First-principles data

Q: What does PBE+D3(BJ) give for a sheet of AuInSe2?
A: The lattice constant a is 4.323 Å, the mean distance to the nearest neighbour is 2.582 Å and the height between the outermost atoms is 3.672 Å.

Q: What does PBE+D3(BJ) give for a two-dimensional structure of HfSTe (bilayer, one layer rotated by 180°, Te directly above Te)?
A: The lattice constant a is 3.745 Å, the mean distance to the nearest neighbour is 2.649 Å, the height between the outermost atoms is 9.554 Å and the spacing of the two layers' centres is 6.327 Å.

Task: estimate the r2SCAN result for antiperovskite lithium oxychloride.
Answer: lattice constant a 3.838 Å, density 2.122 g/cm³, mean distance to the nearest neighbour 2.078 Å and mean distance from Cl to its 12 nearest neighbours 2.714 Å
Measurements on Li3OCl (Pm-3m) find a = 3.91 Å (antiperovskite).

Q: What does r2SCAN+D3(BJ) give for a two-dimensional structure of gallium(II) sulfide (parallel-stacked bilayer, S on top of S)?
A: The lattice constant a is 3.573 Å, the mean distance to the nearest neighbour is 2.326 Å, the height between the outermost atoms is 13.00 Å and the spacing of the two layers' centres is 8.414 Å.

Q: What does PBE+D3(BJ) give for a sheet of NbS2 (two layers, turned 180°, S over Nb)?
A: The lattice constant a is 3.305 Å, the mean distance to the nearest neighbour is 2.467 Å, the height between the outermost atoms is 9.121 Å and the spacing of the two layers' centres is 5.985 Å.

Task: estimate the PBE result for WO3 (Pm-3m).
Answer: lattice constant a 3.834 Å, density 6.829 g/cm³, mean distance to the nearest neighbour 1.917 Å and mean distance from W to its 6 nearest neighbours 1.917 Å
In the lab, it shows a = 3.772 Å (powder). In the lab, WO3 (P21/c) shows a density of 7.16 g/cm³ (specific gravity).

Task: estimate the r2SCAN+rVV10 result for a sheet of ScGe2SbS5.
Answer: lattice constant a 3.803 Å, mean distance to the nearest neighbour 2.625 Å and height between the outermost atoms 12.40 Å

Q: What does PBE+D3(BJ) give for a two-dimensional structure of zirconium disulfide (bilayer, one layer rotated by 180°, S directly above S)?
A: The lattice constant a is 3.642 Å, the mean distance to the nearest neighbour is 2.559 Å, the height between the outermost atoms is 9.197 Å and the spacing of the two layers' centres is 6.276 Å.

Q: What does PBE give for molybdenum mononitride (P63/mmc)?
A: The lattice constant a is 2.859 Å, the lattice constant c is 11.40 Å, the density is 9.049 g/cm³, the mean distance to the nearest neighbour is 2.165 Å and the mean distance from Mo to its 6 nearest neighbours is 2.181 Å.
When MoN (hexagonal) is measured, the density is 9.18 g/cm³ (theoretical density).

Q: What does r2SCAN+D3(BJ) give for a sheet of Ga2TeSe (two layers, parallel, Te over a hollow)?
A: The lattice constant a is 3.917 Å, the mean distance to the nearest neighbour is 2.496 Å, the height between the outermost atoms is 13.10 Å and the spacing of the two layers' centres is 8.254 Å.

Q: What does r2SCAN+rVV10 give for a two-dimensional structure of tungsten disulfide (bilayer, 180° twist, S on top of W)?
A: The lattice constant a is 3.173 Å, the mean distance to the nearest neighbour is 2.408 Å, the height between the outermost atoms is 9.396 Å and the spacing of the two layers' centres is 6.269 Å.

Q: What does PBE+D3(BJ) give for a two-dimensional structure of niobium diselenide (parallel-stacked bilayer, Se on top of Se)?
A: The lattice constant a is 3.424 Å, the mean distance to the nearest neighbour is 2.593 Å, the height between the outermost atoms is 10.11 Å and the spacing of the two layers' centres is 6.737 Å.